Within DFT-PBE, Ga₂AlAs₃ (Cm) is found to have a mean distance between the arsenic site and the 4 closest atoms of 2.487 Å. Within DFT-r2SCAN, MgCdZn₄O₆ (Cm) ([001], [010] shear strain component = +5.4%) is found to have a calculated direct gap E_g,dir of 1.213 eV. ScNbO₄ (P4̄m2) was studied in GLLB-SC, where its calculated energy band gap equals 3.98 eV. As measured, ScNbO4 (monoclinic wolframite-type, P2/c) has a band gap of 4.8 eV (powder, UV-vis diffuse reflectance). Within DFT-PBE, a sheet of TaTe2 (+3% biaxial strain in its plane) is found to have a lowest Γ-point phonon frequency excluding acoustic modes (imaginary reported as negative) of 89.40 cm^-1. TaOTe (Pmn21) was studied in DFT-PBE, where its DOS near E_F (about ±0.2 eV) equals 0.608 states/eV per atom. Within DFT-PBEsol, SrEuMg₄Sb₄ (P2/m) is found to have a formation energy from the elements of -0.76 eV atom⁻¹. L10 PtZn (P4/mmm) ((001) biaxial strain, ε_∥ = -3.6%, ε_⊥ = 0) was studied in DFT-PBE, where its calculated energy band gap equals 0.00 eV. Ga₂BiI (P3m1) was studied in DFT-r2SCAN, where its calculated energy band gap equals 0.00 eV. Within revTPSS, PbGe₅ (I4̄m2) is found to have an average volume per atom of 26.0 Å³ per atom. ZrTi₃Re₈ (P3m1) ([112̄0], [11̄00] shear strain component = +2.25%) was studied in PET-OMat-S (machine-learned potential), where its E_strained − E_unstrained equals 1.675 meV/atom and its shear stress τ equals 1.412 GPa. Within r²SCAN+rVV10, Ag₂NiSn (Fm3̄m) (at p = 6 GPa) is found to have a DOS near E_F (about ±0.2 eV) of 0.439 states/eV per atom and a ⟨v_F⟩ of 7.484 10⁵ m/s. Within GFN1-xTB (tight binding), GeTi₃O₈ (P312) is found to have a hole eff. mass (directional harmonic avg.) of 2.280 mₑ. In₂Ga₃P₅ (R3m) was studied in DFT-PBEsol, where its formation energy from the elements equals -0.29 eV atom⁻¹. Within HSEsol, Ge₅SiN₈ (Pm) is found to have a calculated energy band gap of 3.61 eV. TaNbN₂ (Pmm2) ((100) in-plane biaxial strain of -1.2%) was studied in DFT-PBE, where its maximum distance from Ta to its first-shell neighbors equals 2.227 Å and its out-of-plane strain ε_⊥ for the (100) orientation equals 0.438 %. HfWN₂ (P6̄m2) was studied in LAK, where its DOS near E_F (about ±0.2 eV) equals 0.087 states/eV per atom. Within DFT-PBEsol, Pb2TiSnO6 (Pmm2) (at 6 GPa) is found to have a lattice constant a of 3.957 Å, a b-axis lattice constant of 7.859 Å, a unit-cell parameter c of 4.047 Å, a density of 8.933 g/cc, a mean nearest-neighbour (NN) spacing of 2.036 Å and a distance from tin to the closest atom in its first coordination shell of 1.976 Å. CaGa4O7 (C2/c) (+2% biaxial strain in the (001) plane, other dimensions held) was studied in DFT-PBE, where its mean nearest-neighbour (NN) spacing equals 1.909 Å, its distance from calcium to the closest atom in its first coordination shell equals 2.371 Å and its maximum distance from Ca to its first-shell neighbors equals 2.450 Å. MnFe₂PtPd₈ (Pmm2) was studied in PET-OMat-S (machine-learned potential), where its formation energy from the elements equals -0.17 eV atom⁻¹. Within B3LYP, ZnSiN2 (P3m1) is found to have a calculated energy band gap of 2.48 eV. CaCO₃ (Pnma) (uniaxial [001] strain of -2%) was studied in DFT-PBE, where its calculated energy band gap equals 4.76 eV. Within PBEsol+D3(BJ), GaN is found to have a calculated direct gap E_g,dir of 2.025 eV. In the lab, GaN (P63mc) shows a band gap of 3.5 eV (hexagonal, 0 K). Within DFT-r2SCAN, La₃NiSnO₈ (Cmcm) is found to have a magnetic moment of 0.08 Bohr magnetons per atom. LaYLu₂O₆ (Pm) (uniaxial [100] strain of +2%) was studied in DFT-PBE, where its average volume per atom equals 14.3 Å³ per atom. LiRh₂As (Fm3̄m) was studied in DFT-r2SCAN (remark: without LO-TO splitting), where its top zone-centre optical mode equals 430 cm^-1. Ti₃NiSi₄ (Pm) was studied in DFT-PBEsol, where its formation energy from the elements equals -0.63 eV atom⁻¹. GaAlAsSb (Cm) was studied in DFT-PBE, where its average volume per atom equals 26.7 Å³ per atom. HfW₂TiO₈ (P2/m) was studied in DFT-r2SCAN, where its formation energy from the elements equals -2.70 eV atom⁻¹. Within MACE-MPA-0+D3(BJ) (machine-learned potential), a free-standing 2D crystal of InTe is found to have an average in-plane Young's modulus of the sheet of 38.47 N/m. Within DFT-r2SCAN, TaAl₂ (P6₂22) (at p = 16 GPa) is found to have a DOS near E_F (about ±0.2 eV) of 0.587 states/eV per atom. Within MACE-MPA-0 (machine-learned potential), Hf₂Ta₃WC₆ (Cm) is found to have a lowest Γ-point phonon frequency excluding acoustic modes (imaginary reported as negative) of 59.52 cm^-1. CaTaO₃ (Pm3̄m) (fixed SrTaO₃ cell) was studied in DFT (LDA), where its DOS near E_F (about ±0.2 eV) equals 0.230 states/eV per atom.